Calculated properties

When a neutral O-site vacancy in nickel(II) pyrovanadate (Ni2V2O7) [P2_1/c] (O-rich limit) is calculated with DFT-r2SCAN, the defect formation enthalpy ΔH_f is 3.55 eV.

When TbAgGa2 [Pnma] is calculated with r²SCAN+rVV10, the ρ_calc is 8.94 g/cm^3, the energy relative to the most stable decomposition products is 11 meV atom⁻¹ and the electronic DOS g(E_F) is 0.09 per eV per atom.

When LuBi17In6O36 [P1] is calculated with r²SCANh, the atomic volume is 16.3 Å³ per atom.

When Ba7CaPt8Te8O48 [P312] is calculated with r²SCANh, the total magnetic moment per atom is 0.00 Bohr magnetons per atom.

We ran RPBE on the (001) face of BaCe2O4 [Pnma] (remark: on (001), N next to Ba, H to O) and found that its dissociative chemisorption energy of NH3 with fragments on neighbouring sites at the RPBE level is -0.08 eV.

When interstitial Fe in Nb4O5 [P4_2/nmc] is calculated with DFT-r2SCAN, the relaxation volume Ω_rel of an interstitial iron atom is 10.9 Å³ and the M_tot(host cell + one Fe atom) − M_tot(host cell) is 2.05 μB.

We ran a hydrogen-like model (on r²SCAN's band mass) on interstitial Na in Cd2OSe [I-42d] (remark: a hydrogen-like estimate) and found that its donor CTL below the CB minimum is 0.01 eV and its deepest defect transition level, from the nearer of the VBM and CBM is 0.01 eV.

When La3AsO6 [Cmc2_1] is calculated with DFT-r2SCAN, the atomic volume is 17.0 Å³ per atom.

When CsLaZnTe3 [Cmcm] is calculated with HSE06+D3, the total magnetic moment per atom is 0.00 Bohr magnetons per atom.

When wurtzite lithium chloride is calculated with DFT-r2SCAN, the r2SCAN high-frequency relative permittivity is 2.41. When LiCl (Fm-3m) is measured, the electronic permittivity is 2.68.

When bunsenite (nickelous oxide) is calculated with r²SCAN+rVV10, the atomic volume is 8.9 Å³ per atom. As measured, it has a volume of 9.08 Å³/atom (diffraction).

When the (221) surface of MgRh2Ge [Fm-3m] is calculated with r²SCAN+rVV10, the vacuum work function is 4.10 eV.